DFT results

We ran r²SCAN on Na2GaI3 (C2/c) and found that its volume is 34 Å³ per atom.
We ran r²SCAN on KNp2Te6 (Immm) and found that its volume is 36 Å³ per atom.
When Zn2HgS2Te (I-4m2) (at 1.5 gigapascals) is calculated with r²SCAN, the volume is 24 Å³ per atom.
We ran r²SCAN on LiNbIrTl (F-43m) and found that its volume is 16 Å³ per atom.
When CdHg3S2Te2 (R3m) is calculated with SevenNet-0 (machine-learned potential), the volume is 32 Å³ per atom.
We ran r²SCAN on NbP2 (C2/m) (-3% biaxial strain parallel to (010)) and found that its volume is 15 Å³ per atom.
We ran HSE06 on UHg2 (P6/mmm) and found that its volume is 23 Å³ per atom. Experimentally, it has a volume of 23.00 Å³/atom (diffraction).
When Al2SbP (I-42d) (at 2 GPa) is calculated with PET-OMat-S+D3(BJ) (machine-learned potential), the volume is 25 Å³ per atom.
We ran LDA on In5Al3As4Sb4 (R3m) and found that its volume is 29 Å³ per atom.
When AgTlVF6 (F-43m) (-1.5% biaxial strain parallel to (111)) is calculated with PET-OMat-S (machine-learned potential), the volume is 18 Å³ per atom.
When HfTi3Sn2 (P-3m1) (P-3m1 order with 43% unlike pairs) is calculated with r²SCAN, the volume is 19 Å³ per atom.
When Ti2Pd2GaSb (Ama2) (at 2.5 gigapascals) is calculated with PET-OMat-S+D3(BJ) (machine-learned potential), the volume is 18 Å³ per atom.
When L10 NiFe (P4/mmm) (+1.5% uniaxial strain along [110]) is calculated with CHGNet 0.3.0 (machine-learned potential), the volume is 11 Å³ per atom. In experiments on unstrained NiFe (P4/mmm), the volume is 11.49 Å³/atom (diffraction).
When Ag2Te3 (R-3m) is calculated with optPBE-vdW, the volume is 27 Å³ per atom.
We ran r2SCAN+D3(BJ) on C16H8F6O6S2 (P-1) (at 1.5 gigapascals) and found that its volume is 10 Å³ per atom. In the lab, C16H8F6O6S2 (P-1) at ambient pressure shows a volume of 11.34 Å³/atom (100 K, diffraction).
We ran OFR2 on Ru (-0.75% [11-20] uniaxial strain) and found that its volume is 13 Å³ per atom. Experimentally, unstrained Ru (P63/mmc) has a volume of 13.55 Å³/atom (diffraction).